Simulation summary

Pd6BiSe (space group R-3m)
functional: r²SCAN
atomic volume: 16.6 Å³ per atom

hexagonal Hf4AlSnN2 (space group No. 187)
functional: r²SCAN
atomic volume: 16.1 Å³ per atom

monoclinic AsPO4 (space group No. 11)
functional: r2SCAN+rVV10
atomic volume: 12.6 Å³ per atom
experiment: AsPO4 (Pnma): volume = 12.71 Å³/atom (diffraction)

monoclinic Ag2InGa6 (space group No. 12)
functional: r²SCAN
atomic volume: 19.3 Å³ per atom

orthorhombic Mg5VRh6 (space group No. 65)
functional: r²SCAN
atomic volume: 14.5 Å³ per atom

Rb2Li2PuO6 (space group R-3m)
functional: r²SCAN
atomic volume: 15.7 Å³ per atom

FrRbHgF4 (space group I4mm)
functional: r²SCAN
atomic volume: 21.9 Å³ per atom

tetragonal TaNb2Ir3 (space group No. 123)
functional: r²SCAN
atomic volume: 15.8 Å³ per atom

TaNi7 (space group P-6m2)
functional: r²SCAN
atomic volume: 11.3 Å³ per atom

tetragonal PtAl8 (space group No. 139)
functional: r²SCAN
atomic volume: 15.5 Å³ per atom

tetragonal Ba2Au3Al4Sn (space group No. 115)
functional: r²SCAN
atomic volume: 23.4 Å³ per atom

Mg2Mn3O7 (space group P-1)
functional: r2SCAN+U
atomic volume: 10.6 Å³ per atom

monoclinic Cs3LaEr2Se6 (space group No. 12)
functional: r2SCAN+rVV10
atomic volume: 32.7 Å³ per atom

C16H40As2N2Se6 (space group P-1)
functional: r2SCAN+rVV10
atomic volume: 10.5 Å³ per atom

monoclinic NaSn2VCl8 (space group No. 10)
functional: r2SCAN+U+rVV10
atomic volume: 26.2 Å³ per atom

KSi2N3 (space group Cmc21)
functional: r²SCAN
atomic volume: 11.2 Å³ per atom

triclinic Pb(HF)2(AsF6)2 (space group No. 2)
functional: r2SCAN+rVV10
atomic volume: 13.6 Å³ per atom

Y4Co2Zn3 (space group P2/m)
functional: r²SCAN
atomic volume: 20.7 Å³ per atom

LiScSi2O6 clinopyroxene (space group No. 14)
functional: r²SCAN
atomic volume: 11.0 Å³ per atom
experiment: LiScSi2O6 (C2/c): volume = 11.02 Å³/atom (diffraction)

triclinic Au5In4Ga (space group No. 1)
functional: r²SCAN
atomic volume: 20.8 Å³ per atom

Y2MgIrO6 (space group P21/c)
functional: r²SCAN
atomic volume: 11.4 Å³ per atom

monoclinic Cs3Ba(AsO4)2 (space group No. 12)
functional: r²SCAN
atomic volume: 20.6 Å³ per atom

orthorhombic TmIrGe (space group No. 62)
functional: r²SCAN
atomic volume: 18.0 Å³ per atom

triclinic ScMn11B (space group No. 1)
functional: r²SCAN
atomic volume: 14.0 Å³ per atom